Calculated properties

When Nb3Au (Pm-3n) is measured, a = 5.2 Å (experimental value quoted from earlier compilations). We ran r2SCAN meta-GGA on A15 Nb3Au and found that its mass per unit volume is 11.13 g/cm³, its average distance from each atom to its closest neighbor is 2.685 Å, its a-axis lattice constant is 5.216 Å and its average nearest-neighbor distance at the 14-coordinate Nb site is 3.031 Å.
Experiment gives Al2Pt (Fm-3m) a density of 7.963 g/cm³ (X-ray). When the Al-Pt compound Al2Pt (I4/mmm) is calculated with r2SCAN meta-GGA, the mass per unit volume is 9.212 g/cm³, the average distance from each atom to its closest neighbor is 2.584 Å, the a-axis lattice constant is 3.381 Å, the unit cell dimension c is 7.855 Å and the average nearest-neighbor distance at the 12-coordinate Pt site is 2.812 Å.
When the Pt-Cu compound Pt3Cu (P-6m2) is calculated with DFT (PBEsol), the mass per unit volume is 18.83 g/cm³, the average distance from each atom to its closest neighbor is 2.652 Å, the a-axis lattice constant is 2.704 Å, the unit cell dimension c is 9.033 Å and the average nearest-neighbor distance at the 12-coordinate Pt site is 2.744 Å.
We ran DFT (PBEsol) on AlBNP (P3m1) and found that its mass per unit volume is 3.006 g/cm³, its average distance from each atom to its closest neighbor is 1.766 Å, its a-axis lattice constant is 3.155 Å, its unit cell dimension c is 5.305 Å and its average nearest-neighbor distance at the 3-coordinate Al site is 1.905 Å.